First-principles data

Crystal	Space group	System	Functional	Remark	Result	expt.
B2 calcia	-	-	HSE06	-	volume per atom 12 Å³ per atom	CaO (Fm-3m): volume = 13.94 Å³/atom (298 K, diffraction)
CuSn3O4	P4mm	-	r2SCAN+rVV10	-	electronic density of states near the Fermi level (within about 0.4 eV) 0.179 states/eV per atom	-
rhombohedral iron carbide	R$\bar{3}$c	-	MVS	-	net magnetization 1.8 μ_B/atom	Fe3C (cementite, Pnma): saturation moment per atom = 1.2 μB (291 K, average per Fe atom at 18 C)
Ti4MoN5	I4/mmm	-	MACE-MPA-0 (machine-learned potential)	-	volume per atom 10 Å³ per atom	-
hexagonal yttrium sulfide fluoride	P6$_3$/mmc	-	r2SCANh	-	calculated E$_{gap}$ 3.6 eV	-
hexagonal Al$_3$Ni$_2$U	P6/mmm	-	r2SCAN	not the ground state; doubtful	softest optical mode frequency at q = 0 (negative if unstable) 132.5 cm-1	-
tetragonal AgBr$_3$Rb	I4/m	+3% uniaxial strain along [100]	PBEsol	-	calculated E$_{gap}$ 0.0 eV	-
trigonal GeNi$_6$Sc$_4$Si	P$\bar{3}$m1	-0.8% uniaxial strain along [11-20]	r2SCAN	-	unit cell dimension a 4.979 Å; unit-cell parameter c 7.760 Å; ρ 6.337 g/cc; mean distance to the closest neighbouring atom 2.527 Å; minimum first-shell distance around Ge 2.456 Å; first-shell Ge bond distance (max.) 2.460 Å	-
tetragonal BaLaMn$_2$S$_5$	P4/mmm	+1.5% biaxial strain in the (001) plane	PBEsol	doubtful	strain energy 4.510 meV atom⁻¹	-
monoclinic aluminium sulphide	C2/c	-	PBE0	-	calculated direct gap E$_g$,dir 2.915 eV	Al2S3 (P61): band gap = 4.1 eV
tetragonal Mn$_3$PdTi$_4$	P4/mmm	+0.8% uniaxial strain along [110]	PBEsol	-	net magnetization 0.1 μ_B/atom	-
tetragonal Al$_3$CoPtRh$_3$	P4mm	-	HSE06	doubtful	electronic density of states near the Fermi level (within about 0.2 eV) 0.370 states/eV per atom	-
monoclinic As$_2$GaInORb$_2$	Cm	at 2 GPa	GLLB-SC	doubtful	reciprocal of the direction-averaged inverse hole effective mass 0.455 m_0	-
orthorhombic AlIn$_4$P$_3$Sb$_2$	Imm2	-	MACE-MPA-0 (machine-learned potential)	-	θ$_D$^el 242.7 K	-
tetragonal AlKTe$_2$	P4$_2$/m	-	SevenNet-l3i5+D3(BJ) (machine-learned potential)	-	formation energy per atom -0.7 eV/atom	-
cubic V$_3$W$_5$	Im$\bar{3}$m	-	MACE-MPA-0 (machine-learned potential)	-	polycrystalline longitudinal sound velocity 5.493 km/s; transverse acoustic velocity v$_T$ in polycrystalline form 2.572 km/s; θ$_D$^el 348.4 K	-
monoclinic CoNbSi$_2$Zr	C2/m	-	PET-OMat-S (machine-learned potential)	-	Voigt–Reuss–Hill shear modulus 99.81 GPa; Hill-averaged Young's modulus 251.0 GPa; Poisson's ratio (Hill) 0.258; polycrystalline longitudinal sound velocity 6.832 km/s; transverse acoustic velocity v$_T$ in polycrystalline form 3.905 km/s; θ$_D$^el 521.7 K	-
monoclinic Br$_2$I$_6$NbTa	C2	+1.5% uniaxial strain along [010]	MN12-SX	-	calculated direct gap E$_g$,dir 1.233 eV	-
tetragonal N$_2$OTaY	P4mm	at 10 GPa	HSE06	-	calculated E$_{gap}$ 1.8 eV	N2OTaY (alloy, Pnma) at ambient pressure: band gap = 2.1 eV (diffuse reflectance)
orthorhombic NiSi$_3$Ti	Cmmm	-	MACE-MPA-0 (machine-learned potential)	without LO-TO splitting	highest-frequency Γ mode without LO–TO splitting 507 cm-1	-
hexagonal Co$_6$Si$_6$Zr	P6/mmm	-	r2SCAN	-	volume per atom 12 Å³ per atom	-
W3Se2Te4	P-6m2	-1% biaxial strain in the (0001) plane	GLLB-SC	-	calculated E$_{gap}$ 0.7 eV	-
trigonal O$_9$PbSn$_2$Sr$_3$	P$\bar{3}$m1	at 8 GPa	r2SCAN	-	volume per atom 13 Å³ per atom	-
BaSr2S3	Immm	-	MACE-MPA-0 (machine-learned potential)	-	volume per atom 30 Å³ per atom	-